Computed values

rhombohedral Co2In2Cr7S16 [R3m]
functional: r2SCAN
energy of formation: -0.90 eV/atom

TlBaLaCuO5 [P4mm]
functional: r2SCAN
largest atomic moment: 0.49 μB
magnetisation: 0.00 T
lead of parallel spins over the best other order: -73 meV per magnetic atom

monoclinic cesium oxide [P2_1/c], gap: HSE06, wavelength: 405, thickness: 500
functional: r2SCAN+rVV10
theoretical Kane energy of the transition across the least direct gap: 0.00 eV

perovskite KVF3 [Pm-3m]
functional: r2SCAN+U
largest atomic moment: 2.26 μB
magnetisation: 0.00 T
lead of parallel spins over the best other order: -36 meV per magnetic atom

NaEuGdF6 [P3]
functional: PBE
density: 5.92 g/cm³
energy above competing phases: -22 meV/atom
cohesive energy: 5.22 eV/atom

V5O8 [C2/m]
functional: r2SCAN+U
volume: 10.6 Å³/atom

tetragonal Mn3Rh2Ir2 [I4/mmm]
functional: PBE
largest atomic moment: 3.10 μB
magnetisation: 0.00 T
size of the spin polarisation at Fermi level: 0.0 %
lead of parallel spins over the best other order: -382 meV per magnetic atom

tetragonal BaRh2Ge2 [I4/mmm]
functional: r2SCAN
theoretical band gap: 0.00 eV

cubic Eu2HF3 [Pn-3m]
functional: r2SCAN
density: 6.23 g/cm³
energy above competing phases: 11 meV/atom
cohesive energy: 4.78 eV/atom

LiVN2 [I-42d]
functional: HSE06
theoretical band gap: 2.26 eV

Hf5Ru11B4 [P4/m]
functional: r2SCAN
largest atomic moment: 1.20 μB
magnetisation: 0.00 T
size of the spin polarisation at Fermi level: 0.0 %
lead of parallel spins over the best other order: -38 meV per magnetic atom

BiMnSe2Br [R-3m]
functional: r2SCAN+rVV10
density: 6.23 g/cm³
energy above competing phases: 21 meV/atom
cohesive energy: 3.33 eV/atom

rhombohedral Na3WO3F3 [R3]
functional: DD-r2SCANH with spin-orbit coupling
excess of the least direct gap over the band gap by DD-r2SCANH: 0.15 eV

orthorhombic HgAu2S2 [P2_12_12_1]
functional: r2SCAN+rVV10
density: 9.60 g/cm³
energy above competing phases: 5 meV/atom
cohesive energy: 3.04 eV/atom

monoclinic sodium hexafluorophosphate [P2_1/c]
functional: r2SCAN
bulk modulus: 12 GPa

monoclinic NaPdZr2F11 [C2/m]
functional: PBE
largest atomic moment: 1.40 μB
magnetisation: 0.00 T
lead of parallel spins over the best other order: -7 meV per magnetic atom

PmRe4Si2 [Cmmm]
functional: r2SCAN
volume: 16.9 Å³/atom

orthorhombic lithium metaphosphate [Pbcn]
functional: r2SCAN
density: 2.75 g/cm³
energy above competing phases: -63 meV/atom
cohesive energy: 5.15 eV/atom
measured: LiPO3 (phase not stated): density 2.55 g/cm³ (powder, 293 K)

orthorhombic Rb4N5(N3)I2 [Amm2]
functional: HSE06
theoretical least direct gap: 4.40 eV

full-Heusler Fe2TaAl [Fm-3m]
functional: HSE06
theoretical band gap: 1.79 eV

Rb2PbThF8 [Pm]
functional: HSE06
theoretical least direct gap: 6.84 eV

tetragonal Tb2NiSb4 [P-4m2]
functional: r2SCAN
density: 8.20 g/cm³
energy above competing phases: 32 meV/atom
states at Fermi level: 0.43 per eV per atom

trigonal NiMn2F6 [P-31m]
functional: PBE
largest atomic moment: 4.13 μB
magnetisation: 0.83 T
lead of parallel spins over the best other order: -110 meV per magnetic atom

Sr3TiO5 [Immm], no spin
functional: r2SCAN+U+rVV10
energy of formation: -3.24 eV/atom

orthorhombic Cs2P2Se6 [Immm]
functional: HSE06
theoretical least direct gap: 1.83 eV

MnReO4 [P-1]
functional: r2SCAN+U
largest atomic moment: 4.09 μB
magnetisation: 0.00 T
lead of parallel spins over the best other order: -3.4 meV per magnetic atom

triclinic MnGaSb2O6 [P1]
functional: r2SCAN+rVV10
bulk modulus: 43 GPa

HP3-silicon disulfide
functional: HSE06+D3
theoretical least direct gap: 3.94 eV
density: 2.45 g/cm³
energy above competing phases: 8 meV/atom
measured: SiS2 (Ibam): density 2020 kg/m³ (298 K)

orthorhombic TlGaO2 [Cmce]
functional: r2SCAN
density: 7.14 g/cm³
energy above competing phases: 76 meV/atom
cohesive energy: 4.15 eV/atom

tetragonal Co2FeAl [I4/mmm]
functional: r2SCAN
largest atomic moment: 2.94 μB
magnetisation: 1.28 T
size of the spin polarisation at Fermi level: 97 %
lead of parallel spins over the best other order: 181 meV per magnetic atom
measured: Co2FeAl (Fm-3m): saturation magnetisation 1.23 T (bulk); CoFe0.5Al0.5 (Pm-3m): ordered moment 2.68 μB (film, 10 nm, for Fe, 300 K, XMCD sum rules)

orthorhombic bismuth selenoiodide [Pnma]
functional: r2SCAN+rVV10
volume: 33.0 Å³/atom
measured: volume 32.34 Å³/atom (293 K, diffraction)

hexagonal ZrNbP [P6_3mc]
functional: r2SCAN
energy of formation: -0.71 eV/atom